Calculated properties

According to PET-OMat-S (machine-learned potential), Ge1 Si2 Sn1 (space group P-4m2, No. 115) has a volume per atom of 24.9 Å3/atom.
According to DFT (PBE), the (11-20) surface of PdTe2 (space group P-3m1) (8.1 Å film) has a density of states within about 0.2 eV of the Fermi energy of 0.554 states/eV per atom.
At the DFT (r2SCAN) level, Al8 Ge1 P7 (space group P-4m2, No. 115) (two widely spaced dopants) (remark: doubtful: it includes the strain energy of another functional's geometry) shows an E_int of the pair (< 0 for attraction) of -0.231 eV.
According to DFT (r2SCAN), the (110) surface plane of CoTe₂ (cobalt telluride) (space group Pa-3, No. 205) (thickness t = 6.7 Å) (remark: doubtful: it includes the strain energy of another functional's geometry) has an E_surf of 0.64 J/m2.
At the DFT (PBE) level, the (010) surface plane of GaTaO₄ (gallium tantalum oxide) (space group Pmc2₁, No. 26) (thickness t = 10.0 Å) shows an ionization potential (IP) of 7.58 eV.
At the DFT (PBE) level, a neutral native As interstitial in As4 Sb1 (space group C2/m, No. 12) (30-atom supercell) shows a max. displacement of host atoms of 1.266 Å.
According to HSE06@PBE, the (0001) surface plane of low quartz (SiO₂) (thickness t = 5.5 Å) has a computed band gap of 5.40 eV. In the lab, SiO2 (P3221) shows an optical gap of 8.5 eV (the onset of absorption, not the exciton's peak, at 80 K, by optical absorption, on a single crystal).
At the PBE+D3(BJ) level, ZrSnS₄ (zirconium tin sulfide) (space group P2/m, No. 10) (remark: doubtful) shows an isotropic shear modulus μ (Hill approximation) of 20.54 GPa, a VRH Young's modulus of 51.63 GPa and a ν_VRH of 0.257.
According to PW91, substitutional Sb on the Te site in a sheet of MoTe₂ (molybdenum telluride) (7.14% Sb substitution) (remark: doubtful) has a work function of 4.95 eV.
At the DFT (r2SCAN) level, substitutional Sc on the Nb site (site 1 of 3) in TaNbC (tantalum niobium carbide) (space group P3m1, No. 156) (16.7% Sc substitution) shows a density of states within about 0.4 eV of the Fermi energy of 0.399 states/eV per atom.
At the DFT (PBE) level, the (100) surface plane of CdHg₄Te₅ (cadmium mercury telluride) (space group I-4m2, No. 119) (thickness t = 7.1 Å) shows a computed Eg^dir of 0.748 eV. As measured, bulk Hg0.8Cd0.2Te (alloy, F-43m) has a band gap of 0.16 eV (298 K, optical absorption).
According to DFT (PBE), a neutral Ga vacancy (site 2 of 6) in Ga6AlAs7 (space group Cm) (42-atom cell, from the pure elements) (remark: doubtful: it includes the strain energy of another functional's geometry) has a formation enthalpy of 2.76 eV.
According to DFT (LDA), BaSr3S4 (space group Pm-3m) has a hole effective mass mh* harmonically averaged over directions of 0.535 m₀.
According to DFT (r2SCAN), the (110) surface plane of Ta-Mo-Co compound Ta₃MoCo₂ (space group Fmm2, No. 42) (thickness t = 6.4 Å) has a work function of 4.44 eV.
According to DFT (PBE), NaNiSe₂ (sodium nickel selenide) (space group C2/c, No. 15) has a volume per atom of 22.3 Å3/atom.
According to DFT (PBEsol), the (100) surface plane of Ni-Ag-Cu compound NiAg₂Cu₃ (space group C2/m, No. 12) (thickness t = 15.9 Å) has an average nearest-neighbor distance of 2.554 Å, a height difference between the highest and lowest nuclei in the film of 14.74 Å and a shortest interatomic distance of 2.468 Å.
According to DFT (PBEsol), Hg4 S3 Te1 (space group P-43m, No. 215) has a maximum zone-centre phonon frequency ω_max of the modelled cell of 246.6 cm-1 and a mixing energy relative to HgTe and HgS in the F-43m structure of 24.06 meV per atom.
At the DFT (PBEsol) level, the (100) surface plane of Ni-Au compound Ni₂Au (space group C2/m, No. 12) (thickness t = 19.6 Å) (remark: doubtful: it includes the strain energy of another functional's geometry) shows an E_surf of 1.23 J/m2.
According to MACE-MPA-0 (machine-learned potential), CdCrTe2 (space group R3m) has a softest optical mode frequency at q = 0 (negative if unstable) of 28.46 cm-1.
At the MACE-MPA-0+D3(BJ) (machine-learned potential) level, neutral Cu on the Ag site in AgCuIn₂Se₄ (silver copper indium selenide) (space group I-4, No. 82) (vs. pure elements, 32 atoms/cell) shows a formation enthalpy of -0.02 eV.
At the DFT (PBE) level, Ge1 Si3 (space group P3m1, No. 156) shows an a of 3.923 Å and a lattice constant c of 19.16 Å.
At the DFT (LDA) level, substitutional P on the Ge site (site 3 of 7) in Ge7 Si1 (space group R3m, No. 160) (substitution level 1/28) (remark: doubtful: it includes the strain energy of another functional's geometry) shows a substitution energy of 0.42 eV.
At the SevenNet-0 (machine-learned potential) level, As4 In6 P1 Sb1 (space group Cm, No. 8) shows a bulk modulus of 41 GPa.
At the r2SCAN+D4 level, a neutral B monovacancy (site 4 of 5) in Al3 B5 N8 (space group Cm, No. 8) (32-atom supercell) shows a total spin magnetic moment of the cell of 3 μ_B and a largest atomic spin magnetic moment of 0.524 μ_B.